First-principles data

Compound, Symmetry, Method, V/N [Å3/atom], experimental value
BrScTe, "Pmmn, orthorhombic", r²SCAN, 31.7, -
CsCl-type CoFe, -, r²SCAN, 11.4, volume 11.66 Å³/atom (diffraction)